Formula; Space group; System; Method; Result; expt.
AlNi; C2/m; -3% biaxial strain in the (001) plane; r²SCAN; "lattice parameter a 11.18 angstrom; cell parameter along the b axis 3.831 angstrom; unit cell dimension c 6.644 angstrom; mass density 5.859 g/cm^3; mean nearest-neighbor separation 2.356 angstrom; smallest first-neighbour distance of nickel 2.320 angstrom"; unstrained AlNi (Pm-3m): density = 5.86 g/cm³
Cd₂HgS₂Te; Cm; -; GGA-PBEsol; "lattice parameter a 14.22 angstrom; cell parameter along the b axis 4.294 angstrom; unit cell dimension c 6.040 angstrom; mass density 6.132 g/cm^3; mean nearest-neighbor separation 2.576 angstrom; conventional-cell β 115.0 °"; -
FeNiSe; P-3m1; -; r2SCAN+D3(BJ); "lattice parameter a 3.941 angstrom; unit cell dimension c 6.946 angstrom; mass density 6.880 g/cm^3; mean nearest-neighbor separation 2.412 angstrom"; -
C₁₀H₁₀O₂S₂; C2/c; -; HSE06+D3; "lattice parameter a 22.39 angstrom; cell parameter along the b axis 5.290 angstrom; unit cell dimension c 9.118 angstrom; mass density 1.486 g/cm^3; mean nearest-neighbor separation 1.180 angstrom; conventional-cell β 110.4 °"; a = 22.175, b = 5.392, c = 9.083 Å (single crystal, 153 K, single-crystal X-ray diffraction, on the paper's own axes)
TiWCSi; R3m; -; r²SCAN; "lattice parameter a 3.074 angstrom; unit cell dimension c 19.16 angstrom; mass density 8.634 g/cm^3; mean nearest-neighbor separation 2.244 angstrom; smallest first-neighbour distance of titanium 2.098 angstrom; d_max from Ti to its first coordination shell 2.098 angstrom"; -
LiCaLuF6; P3; -; r²SCAN; "lattice parameter a 5.709 angstrom; unit cell dimension c 3.556 angstrom; mass density 5.559 g/cm^3; mean nearest-neighbor separation 2.166 angstrom; smallest first-neighbour distance of lithium 2.098 angstrom; d_max from Li to its first coordination shell 2.191 angstrom"; -
ZnGaAlS₄; I4̄; under an applied pressure of 2 GPa; r²SCAN; "lattice parameter a 5.233 angstrom; unit cell dimension c 10.28 angstrom; mass density 3.424 g/cm^3; mean nearest-neighbor separation 2.262 angstrom; smallest first-neighbour distance of sulfur 2.248 angstrom; d_max from S to its first coordination shell 2.322 angstrom"; -
Cu₄AlInS₆; Cm; uniaxial strain ε = -2% along [001]; r²SCAN; "lattice parameter a 6.504 angstrom; cell parameter along the b axis 11.46 angstrom; unit cell dimension c 6.395 angstrom; mass density 4.324 g/cm^3; mean nearest-neighbor separation 2.272 angstrom; smallest first-neighbour distance of copper 2.242 angstrom"; -
BaSCl; C2/m; -; r²SCAN; "lattice parameter a 6.784 angstrom; cell parameter along the b axis 6.674 angstrom; unit cell dimension c 8.018 angstrom; mass density 3.820 g/cm^3; mean nearest-neighbor separation 2.735 angstrom; conventional-cell β 101.1 °"; -
Rh2Cu3; R-3m; -; r²SCAN; "lattice parameter a 2.630 angstrom; unit cell dimension c 31.46 angstrom; mass density 10.48 g/cm^3; mean nearest-neighbor separation 2.558 angstrom"; -
ordered Sn₀.₂Ge₀.₈Se; C2/m; uniaxial strain ε = -0.5% along [100]; r²SCAN; "lattice parameter a 13.32 angstrom; cell parameter along the b axis 4.034 angstrom; unit cell dimension c 9.900 angstrom; mass density 5.761 g/cm^3; mean nearest-neighbor separation 2.762 angstrom; smallest first-neighbour distance of selenium 2.712 angstrom"; -
La₂Sb; I4/mmm; -; r²SCAN; "lattice parameter a 4.654 angstrom; unit cell dimension c 18.30 angstrom; mass density 6.696 g/cm^3; mean nearest-neighbor separation 3.327 angstrom"; a = 4.626, c = 18.06 Å (powder, 298 K, X-ray diffraction), density = 6.87 g/cm³ (298 K, X-ray density)
Sc₄BiTe₂Se; I4/mmm; -; r²SCAN; "lattice parameter a 5.831 angstrom; unit cell dimension c 11.68 angstrom; mass density 6.049 g/cm^3; mean nearest-neighbor separation 2.833 angstrom"; -
Mg3MnO4; Pmmm; -; GGA-PBEsol; "lattice parameter a 3.000 angstrom; cell parameter along the b axis 4.258 angstrom; unit cell dimension c 6.052 angstrom; mass density 4.121 g/cm^3; mean nearest-neighbor separation 2.107 angstrom; smallest first-neighbour distance of manganese 2.129 angstrom"; -
TbPt₂Si₂; I4/mmm; -; GGA-PBEsol; "lattice parameter a 4.122 angstrom; unit cell dimension c 9.887 angstrom; mass density 11.97 g/cm^3; mean nearest-neighbor separation 2.530 angstrom"; -
wurtzite-stannite Cu₂ZnSnS₄; -; under an applied pressure of 4 GPa; HSE; "lattice parameter a 7.524 angstrom; cell parameter along the b axis 6.545 angstrom; unit cell dimension c 6.238 angstrom; mass density 4.751 g/cm^3; mean nearest-neighbor separation 2.295 angstrom; smallest first-neighbour distance of zinc 2.309 angstrom"; Cu2ZnSnS4 (tetragonal) at ambient pressure: density = 4.55 g/cm³ (calculated from X-ray cell)
Ti₅Ta; P6̄2m; uniaxial strain ε = -2.4% along [0001]; r²SCAN; "lattice parameter a 5.112 angstrom; unit cell dimension c 4.587 angstrom; mass density 6.722 g/cm^3; mean nearest-neighbor separation 2.855 angstrom; smallest first-neighbour distance of tantalum 2.852 angstrom; d_max from Ta to its first coordination shell 2.952 angstrom"; -
HfZrPt₁₂In₂; I4/mmm; -; r²SCAN; "lattice parameter a 5.688 angstrom; unit cell dimension c 16.00 angstrom; mass density 18.23 g/cm^3; mean nearest-neighbor separation 2.816 angstrom; smallest first-neighbour distance of indium 2.844 angstrom; d_max from In to its first coordination shell 2.866 angstrom"; -
CuGe₂As₃; Cc; under an applied pressure of 1 GPa; r²SCAN; "lattice parameter a 6.816 angstrom; cell parameter along the b axis 11.84 angstrom; unit cell dimension c 6.831 angstrom; mass density 5.533 g/cm^3; mean nearest-neighbor separation 2.362 angstrom"; -
In₃Al₂B₃P₈; P222; biaxially strained by -1% in the (010) plane; r²SCAN; "lattice parameter a 5.166 angstrom; cell parameter along the b axis 5.309 angstrom; unit cell dimension c 10.70 angstrom; mass density 3.842 g/cm^3; mean nearest-neighbor separation 2.169 angstrom; smallest first-neighbour distance of phosphorus 1.999 angstrom"; -
BiSeI; P2₁/m; -; r2SCAN+D3(BJ); "lattice parameter a 6.804 angstrom; cell parameter along the b axis 4.226 angstrom; unit cell dimension c 7.527 angstrom; mass density 6.372 g/cm^3; mean nearest-neighbor separation 2.953 angstrom; conventional-cell β 92.46 °"; BiSeI (Pnma): density = 7.16 g/cm³ (298 K, X-ray)
ordered Ga₀.₈Al₀.₂P; R3m; -; r²SCAN; "lattice parameter a 3.857 angstrom; unit cell dimension c 47.22 angstrom; mass density 3.774 g/cm^3; mean nearest-neighbor separation 2.360 angstrom; smallest first-neighbour distance of aluminum 2.361 angstrom; d_max from Al to its first coordination shell 2.365 angstrom"; -
GaAlP2; P3m1; -1% biaxial strain in the (0001) plane; GGA-PBEsol; "lattice parameter a 3.808 angstrom; unit cell dimension c 6.363 angstrom; mass density 3.298 g/cm^3; mean nearest-neighbor separation 2.344 angstrom; smallest first-neighbour distance of gallium 2.344 angstrom; d_max from Ga to its first coordination shell 2.359 angstrom"; -
Cu2GaAlS4; I-4; -; HSE; "lattice parameter a 5.357 angstrom; unit cell dimension c 10.50 angstrom; mass density 3.878 g/cm^3; mean nearest-neighbor separation 2.285 angstrom; smallest first-neighbour distance of sulfur 2.264 angstrom; d_max from S to its first coordination shell 2.333 angstrom"; -
Ba₂SrAl₂SnO₉; P3̄m1; -; r²SCAN; "lattice parameter a 5.598 angstrom; unit cell dimension c 6.847 angstrom; mass density 6.068 g/cm^3; mean nearest-neighbor separation 2.105 angstrom; smallest first-neighbour distance of oxygen 1.923 angstrom; d_max from O to its first coordination shell 2.066 angstrom"; -
Ca2Sn2SeS3; I4/mmm; -; r²SCAN; "lattice parameter a 5.827 angstrom; unit cell dimension c 11.64 angstrom; mass density 4.141 g/cm^3; mean nearest-neighbor separation 2.883 angstrom"; -
Si3Cr2C2N3; R3m; at 16 GPa; GGA-PBEsol; "lattice parameter a 2.711 angstrom; unit cell dimension c 35.99 angstrom; mass density 5.528 g/cm^3; mean nearest-neighbor separation 1.920 angstrom; average Cr-site bond length (6 nearest neighbors) 2.079 angstrom"; -
Nb₂WMo₄; Fmm2; uniaxial strain ε = +3.6% along [010]; r²SCAN; "lattice parameter a 3.174 angstrom; cell parameter along the b axis 4.686 angstrom; unit cell dimension c 31.04 angstrom; mass density 10.84 g/cm^3; mean nearest-neighbor separation 2.709 angstrom; smallest first-neighbour distance of tungsten 2.688 angstrom"; -
NaAcFeH₆; P3m1; -; GGA-PBEsol; "lattice parameter a 4.884 angstrom; unit cell dimension c 4.411 angstrom; mass density 5.684 g/cm^3; mean nearest-neighbor separation 1.782 angstrom"; -
NbMo₂S₃Se₃; P3m1; uniaxial strain ε = +0.5% along [11̄00]; r2SCAN+D3(BJ); "lattice parameter a 3.300 angstrom; unit cell dimension c 18.73 angstrom; mass density 5.827 g/cm^3; mean nearest-neighbor separation 2.467 angstrom; smallest first-neighbour distance of sulfur 2.420 angstrom; d_max from S to its first coordination shell 2.447 angstrom"; -
PdAu₄Ag₃; I4/mmm; biaxially strained by -1.2% in the (001) plane; r²SCAN; "lattice parameter a 4.040 angstrom; unit cell dimension c 16.63 angstrom; mass density 14.91 g/cm^3; mean nearest-neighbor separation 2.857 angstrom; smallest first-neighbour distance of gold 2.856 angstrom; d_max from Au to its first coordination shell 2.924 angstrom"; -
ordered Ba₀.₂₅Ca₀.₇₅O; Cmmm; under an applied pressure of 3 GPa; HSE; "lattice parameter a 7.048 angstrom; cell parameter along the b axis 9.931 angstrom; unit cell dimension c 3.493 angstrom; mass density 4.369 g/cm^3; mean nearest-neighbor separation 2.431 angstrom; smallest first-neighbour distance of oxygen 2.376 angstrom"; -